First-principles data

| formula | symmetry | system | measured | method | remark | result |
|---|---|---|---|---|---|---|
| tetragonal V2In | No. 139 | ε_biax = -1% in the (001) plane | - | HSE06 hybrid DFT | - | volume 15.5 Å³/atom |
| tetragonal SrMg2InSn | No. 107 | - | - | PET-OMAD-S (machine-learned potential) | - | shear modulus (Hill average) 21.80 GPa; Young's modulus (Hill average) 54.85 GPa; elastic constant C11 56.17 GPa; elastic constant C12 27.30 GPa; elastic constant C13 24.76 GPa; elastic constant C33 76.91 GPa |
| rhombohedral ordered Sr0.5Ca0.5Se0.5Te0.5 | No. 160 | - | - | DFT (PBEsol) | - | lowest optical phonon at the zone centre (negative if imaginary) 98.78 cm⁻¹ |
| tetragonal TaVMoRu | No. 99 | - | - | DFT (PBEsol) | - | elastic constant C13 159.2 GPa; elastic constant C33 460.6 GPa; elastic constant C44 87.78 GPa; Poisson's ratio (Hill average) 0.316; longitudinal speed of sound in a polycrystal 5.771 km/s; transverse speed of sound in a polycrystal 2.996 km/s |
| rhombohedral NaMgBi | No. 166 | - | - | PET-MAD-S 1.6 (machine-learned potential) | without LO-TO splitting | highest zone-center phonon 244 cm-1 |
| orthorhombic Fe5As | No. 65 | - | - | PBEsol+SOC | - | calculated band gap 0.00 eV |
| monoclinic GaAlSSe2 | No. 9 | ε_biax = -3% in the (001) plane | - | OFR2 | - | energy relative to the unstrained cell 15.13 meV/atom; mean in-plane stress, positive in tension -3.301 GPa |
| tetragonal CaNiGeH | No. 129 | - | - | rev-vdW-DF2 | doubtful: it includes the strain energy of another functional's geometry | formation energy -0.57 eV/atom |
| Sr2LaNbO6 | C2/m | - | - | EV93 | - | calculated band gap 3.44 eV |
| tetragonal CuAgGaAlO4 | No. 82 | - | - | DFT (PBEsol) | - | density of states within about 0.4 eV of the Fermi level 0.551 states/eV per atom; highest zone-centre vibration of the computed cell 732.7 cm⁻¹ |
| trigonal Ba3ZrAl2O9 | No. 164 | - | - | optB88-vdW | - | volume 13.2 Å³/atom |
| half-Heusler LiAlSn | - | - | - | DFT-LDA | - | volume 21.0 Å³/atom |
| trigonal V2Ru | No. 164 | using the Ta2Ru cell parameters | - | r2SCAN meta-GGA | - | resistivity at 300 K 43.3 μΩ cm |
| triclinic WCu | No. 2 | - | - | DFT (PBEsol) | - | electron-phonon coupling constant λ 0.491; electrons' mean free path at 300 K 5.191 nm |
| rocksalt lanthanum monoxide | - | - | electron–phonon coupling constant 0.68 (polycrystal, by McMillan's formula, McMillan equation) | DFT (PBEsol) | - | electron-phonon coupling constant λ 0.565; electrons' mean free path at 300 K 5.995 nm |
| SnGe2SSeTe | Cm | - | - | HSE06 hybrid DFT | doubtful: it relaxed to a cell whose proportions differ from the given one's by over 8% | electron effective mass 0.24 m_e |
| rhombohedral Ir2NiPt2 | No. 166 | - | - | r2SCAN meta-GGA | - | density 19.59 g/cm³; mean distance to the nearest neighbour 2.629 Å; lattice constant a 2.731 Å; lattice constant c 32.81 Å; mean distance from the Pt site to its 12 nearest neighbours 2.719 Å |
| cubic TiNbMo4 | No. 216 | - | - | PBEsol+SOC | - | density of states within about 0.2 eV of the Fermi level 0.816 states/eV per atom |
| trigonal Ta2TiMoP4 | No. 156 | - | - | vdW-DF3-opt1 | - | density of states within about 0.2 eV of the Fermi level 0.348 states/eV per atom |
| rocksalt titanium carbide | - | uniaxial [111] strain of -1% | - | HISS | without LO-TO splitting | highest zone-center phonon 537 cm-1 |
| triclinic ordered Al0.5In0.5Te0.5S2.5 | No. 1 | - | - | TM | - | calculated smallest direct gap 1.858 eV |
| Ge4SSeTe2 | R3m | - | - | HISS | - | calculated smallest direct gap 1.119 eV |
| cubic Ti3Sn | No. 221 | - | - | BEEF-vdW | - | density of states within about 0.2 eV of the Fermi level 1.547 states/eV per atom; mean Fermi velocity 1.941 10⁵ m/s |
| monoclinic ordered Mg0.25Cd0.25Hg0.25Zn0.25Te | No. 6 | - | - | DFT-LDA | - | electron effective mass 0.05 m_e |